DFT results

* Ru3Rh3Al2 [Pmmm]: MACE-MPA-0 (machine-learned potential) bulk elastic modulus 213 GPa
* HfAuMn [I4mm]: PET-OMat-S (machine-learned potential) (remark: not the ground state) bulk elastic modulus 70 GPa
* ZrAuGa [P-6m2]: PET-MAD-S 1.6 (machine-learned potential) bulk elastic modulus 135 GPa
* Pd2Pt2Al [I4/mmm]: PET-OMat-S (machine-learned potential) bulk elastic modulus 189 GPa
* Y2PbC [P63/mmc], on the lattice of Y2SnC: SevenNet-l3i5 (machine-learned potential) bulk elastic modulus 88 GPa
* ordered Mg0.25Zn0.75S [P-43m]: HSE06 bulk elastic modulus 71 GPa
* GaAl2As3 [P3m1]: PET-OMat-S (machine-learned potential) bulk elastic modulus 64 GPa
* KBaTeF [P4/nmm]: PET-MAD-S 1.6+D3(BJ) (machine-learned potential) bulk elastic modulus 30 GPa
* RhIn2 [Fmmm]: PBEsol (remark: doubtful: it relaxed to a cell whose proportions differ from the given one's by over 8%) bulk elastic modulus 107 GPa
* Li7Cu [Cmmm], on the lattice of Ag7Cu: PET-MAD-S 1.6 (machine-learned potential) bulk elastic modulus 21 GPa
* NaCl-type InAs, on the lattice of InP: LDA bulk elastic modulus 122 GPa [experiment: InAs (6-coordinate, Fm-3m): bulk modulus 40.6 GPa (high-pressure phase)]
* NbN [I41md]: PBEsol bulk elastic modulus 339 GPa [experiment: NbN (hexagonal epsilon-NbN, P63/mmc): bulk modulus 373.3 GPa (ceramic, 300 K, ultrasonic interferometry)]
* Rh2B3 [P63/mmc]: MACE-MPA-0 (machine-learned potential) (remark: doubtful: it relaxed to a cell whose proportions differ from the given one's by over 8%) bulk elastic modulus 233 GPa
* Ba3CdO4 [Cmmm]: MACE-MPA-0 (machine-learned potential) bulk elastic modulus 48 GPa
* Hf2Nb2B3 [C2/m]: PET-MAD-S 1.6 (machine-learned potential) bulk elastic modulus 159 GPa
* RhTi4Al5 [P4/mmm]: BEEF-vdW bulk elastic modulus 123 GPa
* RuFe2AlC [P4/mmm]: PBEsol bulk elastic modulus 148 GPa
* BaAgGa6 [P4/mmm]: PBEsol bulk elastic modulus 62 GPa
* ScTi3Bi2P2 [P-3m1], P3m1 order with 2% unlike pairs: PBEsol bulk elastic modulus 104 GPa
* Na2O [P42/mnm]: LDA bulk elastic modulus 48 GPa [experiment: Na2O (Fm-3m): bulk modulus 55.6 GPa (synchrotron powder X-ray diffraction in a diamond anvil cell)]
* CePtSi [P63/mmc]: PBEsol bulk elastic modulus 125 GPa
* Ni3Cu2Co2 [C2/m]: MACE-MPA-0 (machine-learned potential) bulk elastic modulus 185 GPa
* Sr4Cd5La [P4/mmm]: MACE-MPA-0 (machine-learned potential) bulk elastic modulus 27 GPa
* Ne [Fm-3m]: r²SCAN+D3(BJ) bulk elastic modulus 4 GPa [experiment: Ne (solid, Fm-3m): bulk modulus 1.08 GPa]